DFT results

We ran BEEF-vdW on pyrite-type PtSb2 (Pa-3) and found that its longitudinal wave velocity vl is 3.94 km s⁻¹, its vT is 2.20 km s⁻¹ and its θD is 250 K. As measured, it has a Debye temperature of 325 K (single crystal, 300 K, calorimetric, approximate, heat capacity).
When A15 Ti₃Ir is calculated with vdW-DF-cx, the longitudinal wave velocity vl is 4.61 km s⁻¹, the vT is 1.13 km s⁻¹ and the θD is 153 K. In experiments on it, the Debye temperature is 238 K (A15).
We ran r2SCAN+D3 on EuIr2Si2 (I4/mmm) and found that its longitudinal wave velocity vl is 5.08 km s⁻¹, its vT is 3.08 km s⁻¹ and its θD is 394 K. As measured, EuIr2Si2 (I4/mmm) has a Debye temperature of 270 K (single crystal, calorimetric, low-temperature specific heat).
When alpha-alumina is calculated with SCAN, the longitudinal wave velocity vl is 11.0 km s⁻¹, the vT is 6.49 km s⁻¹ and the θD is 1049 K. When it is measured, the longitudinal speed of sound is 11.1 km/s (sapphire, single crystal), the transverse speed of sound is 6.373 km/s (polycrystal, Lucalox) and the Debye temperature is 1030 K (corundum, 298 K, from elastic constants, from room-temperature elastic moduli).
When B33 ZrNi is calculated with vdW-DF3-opt2, the longitudinal wave velocity vl is 5.13 km s⁻¹, the vT is 2.27 km s⁻¹ and the θD is 294 K. Measurements on it find a Debye temperature of 270 K (CrB type).
When fcc Ca (Fm-3m) is calculated with PBE+D3, the longitudinal wave velocity vl is 4.13 km s⁻¹, the vT is 2.18 km s⁻¹ and the θD is 206 K. Experimentally, it has a longitudinal speed of sound of 4180 m/s, or 4.18 km/s (fcc (A1), 348 K), a transverse speed of sound of 2210 m/s (α (Cu type, fcc)) and a Debye temperature of 234 K (calorimetric, low-temperature limit, T to 0 K).
When orthorhombic Sb2Se3 (Pnma) is calculated with vdW-DF3-opt2, the longitudinal wave velocity vl is 2.86 km s⁻¹, the vT is 1.55 km s⁻¹ and the θD is 166 K. As measured, it has a Debye temperature of 240 K (orthorhombic).
When Heusler Pd₂HfAl (#225) is calculated with vdW-DF-cx, the longitudinal wave velocity vl is 4.31 km s⁻¹, the vT is 1.44 km s⁻¹ and the θD is 193 K. In experiments on Pd2HfAl (Fm-3m), the Debye temperature is 182 K (polycrystal, calorimetric, T³ term of the low-temperature heat capacity).
We ran OFR2 on platinum telluride (PtTe) (#166) and found that its longitudinal wave velocity vl is 2.91 km s⁻¹, its vT is 1.53 km s⁻¹ and its θD is 174 K.
When 1T-nickel ditelluride is calculated with revTPSS, the longitudinal wave velocity vl is 3.42 km s⁻¹, the vT is 1.86 km s⁻¹ and the θD is 213 K.
We ran AM05 on body-centered tetragonal indium and found that its longitudinal wave velocity vl is 2.73 km s⁻¹, its vT is 1.09 km s⁻¹ and its θD is 122 K. As measured, it has a longitudinal speed of sound of 2.56 km/s (polycrystal, 293 K), a transverse speed of sound of 710 m/s (A6 (tetragonal)) and a Debye temperature of 112 K (calorimetric, limit T to 0 K).
We ran revPBE+D3 on normal spinel magnesium aluminate and found that its longitudinal wave velocity vl is 9.46 km s⁻¹, its vT is 5.23 km s⁻¹ and its θD is 805 K. In experiments on it, the longitudinal speed of sound is 9.93 km/s (spinel), the transverse speed of sound is 5.471 km/s (spinel, single crystal, 298 K, Hill average from single-crystal elastic constants, ultrasonic pulse) and the Debye temperature is 862 K (300 K, from elastic constants).